First-principles data

With DFT-r2SCAN, we obtain for PtGe$_2$O$_6$ (P2$_1$/c) a theoretical E$_{gap}$ of 1.86 eV.

With DFT-HSE06, we obtain for luzonite-type In$_3$GaAs$_4$ (P-43m) a theoretical E$_{gap}$ of 0.58 eV. In experiments on In0.75Ga0.25As (alloy, F-43m), the band gap is 0.57 eV (12 K, band-to-band photoluminescence peak).

Calculations on HfSn$_3$O$_8$ (Cmmm) with DFT-HSE06 yield a theoretical E$_{gap}$ of 3.72 eV.

With DFT-HSE06, we obtain for Cs$_2$ZnSi$_4$ (Fddd) a theoretical E$_{gap}$ of 1.80 eV.

Calculations on Hf$_2$TaOs$_4$In (P4/mmm) with DFT (LDA) yield a theoretical E$_{gap}$ of 0.00 eV.

Calculations on orthorhombic LaYO3 (Pnma) with TASK yield a theoretical E$_{gap}$ of 5.68 eV.

With DFT-HSE06, we obtain for SrZnO$_2$ (P-4m2) a theoretical E$_{gap}$ of 1.25 eV. Measurements on SrZnO2 (Pnma) find a band gap of 3.95 eV (nanostructure, optical absorption edge).

Calculations on thenardite-type Cd$_2$SiO$_4$ with DFT-r2SCAN yield a theoretical E$_{gap}$ of 2.17 eV.

Calculations on AuVO4 (Imma) with DFT-HSE06 yield a theoretical E$_{gap}$ of 0.49 eV.

With DD-RSH-CAM with spin-orbit coupling, we obtain for Y$_2$CF$_2$ (P-3m1) a theoretical E$_{gap}$ of 2.30 eV.

Calculations on Zn5S3F4 (P-4m2) with DD-r2SCANH with spin-orbit coupling yield a theoretical E$_{gap}$ of 5.22 eV.

With G0W0 with spin-orbit coupling, we obtain for Sr$_4$SiTeSe (Cc) a theoretical E$_{gap}$ of 1.83 eV.

With DFT-r2SCAN, we obtain for NaBiHf$_2$O$_6$ (R3) a theoretical E$_{gap}$ of 3.72 eV.

Calculations on NaLa23V7O44(PO4) (Pm) with DFT-HSE06 yield a theoretical E$_{gap}$ of 2.57 eV.

With DFT-HSE06, we obtain for trirutile ZnTa$_2$O$_6$ a theoretical E$_{gap}$ of 4.51 eV. In experiments on ZnTa2O6 (Pbcn), the band gap is 4.36 eV.

Calculations on Sn$_2$Ta$_2$O$_7$ (Fd-3m) with DFT-HSE06 yield a theoretical E$_{gap}$ of 2.28 eV.